Simulation summary

r2SCAN run on NaNH2 [I-4] finished: volume = 12 Å³ per atom; vs lab value: NaNH2 (Fddd): volume 11.79 Å³/atom (diffraction)
r2SCAN run on Fe2Co4GaSi [P4/mmm] finished: volume = 11 Å³ per atom
r2SCAN run on LiLaMn2O6 [R32] finished: volume = 10 Å³ per atom
r2SCAN+rVV10 run on Ni3CdN [Pm-3m] finished: volume = 11 Å³ per atom; vs lab value: volume 11.40 Å³/atom (diffraction)